With HSE06, we obtain for ErLaS₃ [P2₁/m] (remark: 4f levels left out) a calculated energy band gap of 1.48 eV. Experimentally, ErLaS3 (Pnma) has a band gap of 1.6 eV (diffuse reflectance).
Calculations on Au₂GdTh [Pmn2₁] with r2SCAN yield a calculated energy band gap of 0.00 eV.
With r2SCAN, we obtain for Co3Ir [Imm2] a calculated energy band gap of 0.00 eV.
With r2SCAN, we obtain for GaPt₂Sc₂ [C2/c] a calculated energy band gap of 0.00 eV.
With HSE06, we obtain for S₃SnZr [P2₁/m] a calculated energy band gap of 0.59 eV. Measurements on S3SnZr (Pnma) find a band gap of 1.16 eV (powder, optical measurement).
Calculations on scheelite-type F₄SrZn with GW (G0W0@r2SCAN) yield a calculated energy band gap of 9.80 eV.
Calculations on As₂BiSb₃Sc₆ [C2/m] with HSE06 yield a calculated energy band gap of 0.00 eV.
Calculations on K3Ce2PaSe6 [C2/m] with HSE06 yield a calculated energy band gap of 0.00 eV.
Calculations on Sc3AgAu [Cmcm] with r2SCAN yield a calculated energy band gap of 0.00 eV.
Calculations on ZrF4·3H2O [P-1] with HSE06 yield a calculated energy band gap of 7.65 eV.
With HSE06, we obtain for Cu₂Mn₃O₂₄P₆Sn [P1] a calculated energy band gap of 1.77 eV.
With r2SCAN+rVV10, we obtain for ClFH₂Rb₄ [P2/m] a calculated energy band gap of 3.57 eV.
Calculations on LiBaBi [P63/mmc] with HSE06 yield a calculated energy band gap of 1.08 eV.
With HSE06, we obtain for MgZn₂Br₆·6H₂O [Immm] a calculated energy band gap of 5.09 eV.
Calculations on BaPdTe [I4₁md] with HSE06 yield a calculated energy band gap of 1.07 eV.
With HSE06, we obtain for CrLi₃O₈V₄ [C2/m] a calculated energy band gap of 0.82 eV.
With HSE06, we obtain for MnRuSb₆ [C2/m] a calculated energy band gap of 0.00 eV.
Calculations on PSbSc₂ [R3̄m] with HSE06 yield a calculated energy band gap of 0.00 eV.
With HSE06, we obtain for AsBeBr [Cmcm] a calculated energy band gap of 2.14 eV.
With HSE06, we obtain for Br₆CdCl₂Na₆ [Fm3̄m] a calculated energy band gap of 4.58 eV.
Calculations on CrK₂N₄V [I4̄] with HSE06 yield a calculated energy band gap of 0.00 eV.
Calculations on O₄Sc₂Sr [Pnma] with HSE06 yield a calculated energy band gap of 5.15 eV.
Calculations on Gd₂Mo₂O₇ [I4₁/a] with HSE06 yield a calculated energy band gap of 0.91 eV.
With r2SCAN+rVV10, we obtain for C₂₁H₁₄O₂Se [P1] a calculated energy band gap of 2.40 eV.